First-principles data

We ran r2SCAN on Be₄TeO₇ [F4̄3m] and found that its lattice parameter a is 7.582 angstrom, its ρ is 4.200 g/cm^3 and its mean nearest-neighbour (NN) spacing is 1.652 angstrom. When Be4TeO7 (F-43m) is measured, a = 7.577 Å (diffraction) and the density is 4.2 g/cm³ (cubic, powder, measured density). We ran r2SCAN on Mg₅S₃SeTe [Imm2] and found that its lattice parameter a is 4.176 angstrom, its lattice constant b is 4.176 angstrom, its cell length c is 29.07 angstrom, its ρ is 2.779 g/cm^3, its mean nearest-neighbour (NN) spacing is 2.513 angstrom and its min. Te–1NN distance is 2.736 angstrom. We ran r2SCAN on MgSe [Cmc21] and found that its lattice parameter a is 4.223 angstrom, its lattice constant b is 7.313 angstrom, its cell length c is 6.813 angstrom, its ρ is 3.260 g/cm^3, its mean nearest-neighbour (NN) spacing is 2.574 angstrom and its average bond length from Mg to its 4 closest atoms is 2.576 angstrom. In experiments on MgSe (phase not stated), the density is 4.21 g/cm³. We ran r2SCAN on BeZn₃Te₄ [I4̄2m] and found that its lattice parameter a is 6.001 angstrom, its cell length c is 11.98 angstrom, its ρ is 5.508 g/cm^3, its mean nearest-neighbour (NN) spacing is 2.534 angstrom and its average bond length from Te to its 4 closest atoms is 2.599 angstrom. When Sr₂Al₂Si₂PN₅ [P1] is calculated with r2SCAN, the lattice parameter a is 5.456 angstrom, the lattice constant b is 5.678 angstrom, the cell length c is 6.018 angstrom, the ρ is 3.881 g/cm^3 and the mean nearest-neighbour (NN) spacing is 1.939 angstrom. When GeBi2Te4 [R-3m] (-1.5% uniaxial strain along [1-100]) is calculated with r2SCAN+rVV10, the lattice parameter a is 4.288 angstrom, the cell length c is 42.23 angstrom, the ρ is 7.347 g/cm^3, the mean nearest-neighbour (NN) spacing is 3.013 angstrom, the min. Te–1NN distance is 2.981 angstrom and the d_max from Te to its first coordination shell is 3.257 angstrom. When unstrained GeBi2Te4 (hexagonal, R-3m) is measured, a = 4.324, c = 41.38 Å and the density is 7.54 g/cm³. We ran r2SCAN on In3GaTeS3 [Pm] (+1.5% biaxial strain in the (001) plane) and found that its lattice parameter a is 4.970 angstrom, its lattice constant b is 4.063 angstrom, its cell length c is 10.63 angstrom, its ρ is 4.936 g/cm^3, its mean nearest-neighbour (NN) spacing is 2.514 angstrom and its min. Ga–1NN distance is 2.325 angstrom. We ran r2SCAN on BaSrSeSO₈ [P3m1] and found that its lattice parameter a is 5.542 angstrom, its cell length c is 8.037 angstrom, its ρ is 3.604 g/cm^3, its mean nearest-neighbour (NN) spacing is 1.740 angstrom, its min. Se–1NN distance is 1.638 angstrom and its d_max from Se to its first coordination shell is 1.640 angstrom.